Benchmark for half-Heusler LuPtSb (F-43m)

### Lattice constant a
| source | value | notes |
|---|---|---|
| lab | 6.468 Å | powder XRD |
| lab | 6.457 Å | half-Heusler C1b |
| PBEsol | 6.454 Å | calculated |
| r²SCAN | 6.492 Å | calculated |
| PBE | 6.544 Å | calculated |